SrCaSn2O6 [P4/mmm] was studied in DFT (PBEsol) (remark: doubtful), where its harmonic mean of the directional hole effective masses equals 1.024 m_0.

Within r2SCAN meta-GGA, TiSiC2 [P3m1] (with the lattice vectors of HfSiC2) is found to have a calculated band gap of 0.8 eV.

ordered Ba0.5Sr0.5TiO3 [Pm] (+2.4% biaxial strain in (001), no Poisson relaxation) was studied in CHGNet 0.3.0 (machine-learned potential), where its strain-induced change in total energy equals 11.43 meV atom⁻¹ and its average in-plane stress (tensile positive) equals 5.794 GPa.

Within DFT (PBEsol), ideal beta-cristobalite germanium oxide (+2% isotropic strain within the (110) plane) is found to have an average volume per atom of 22 Å³ per atom. Experiment gives unstrained GeO2 (P42/mnm) a volume of 9.23 Å³/atom (diffraction).

VWSSe3 [P3m1] (with the lattice vectors of TaWSSe3) was studied in PBE+D3(BJ), where its calculated band gap equals 0.0 eV.

Within HSE06@PBE, cubic BiAlO3 (under 4 GPa) is found to have a calculated min. direct gap of 3.054 eV.

Within optB88-vdW, 8H-SiC [P63mc] (+0.75% uniaxial strain along [11-20]) is found to have a CBM effective mass of 0.40 m_0. When unstrained SiC (phase not stated) is measured, the electron mass is 0.6 m_e.

Within r2SCAN meta-GGA, ThGa2 [P6/mmm] (-0.75% biaxial strain in the (0001) plane) is found to have an average volume per atom of 22 Å³ per atom. Measurements on unstrained ThGa2 (P6/mmm) find a volume of 22.17 Å³/atom (diffraction).

CuIn2PS2 [I-4m2] was studied in DFT (PBEsol) (remark: doubtful), where its second-order elastic constant C44 equals 35.75 GPa, its Voigt-Reuss-Hill Poisson ratio ν_VRH equals 0.332, its speed of sound (longitudinal, polycrystalline) equals 4.728 km/s, its transverse acoustic velocity v_T in polycrystalline form equals 2.373 km/s and its Debye temperature from elastic wave velocities equals 281.5 K.

SbGa3Al2N6 [Cm] was studied in DFT-LDA, where its calculated band gap equals 0.4 eV.

Within DFT-LDA, PbSi5C6 [P3m1] (-3.6% isotropic strain within the (0001) plane) is found to have an average volume per atom of 10 Å³ per atom.

Within DFT (PBE), ordered Cd0.5Zn0.5Sn0.5Ge0.5O3 [R3] (remark: doubtful: it includes the strain energy of another functional's geometry) is found to have a formation enthalpy of -1.4 eV per atom.

ordered Sn1.5Ge1.5N4 [R3] was studied in revPBE+D3(BJ), where its average volume per atom equals 13 Å³ per atom.

Within DFT (PBEsol), Ga3AlN3As [P3m1] is found to have an electronic density of states near the Fermi level (within about 0.4 eV) of 0.139 states/eV per atom.

ordered Hf0.25Zr0.75O2 [C222] (+1.5% isotropic strain within the (100) plane) was studied in DFT-LDA, where its strain-induced change in total energy equals 3.201 meV atom⁻¹ and its average in-plane stress (tensile positive) equals 2.609 GPa.

AgO4I [I-42m] (+0.5% isotropic strain within the (001) plane) was studied in MACE-MPA-0+D3(BJ) (machine-learned potential), where its average volume per atom equals 16 Å³ per atom. As measured, unstrained AgO4I (I41/a) has a volume of 14.51 Å³/atom (diffraction).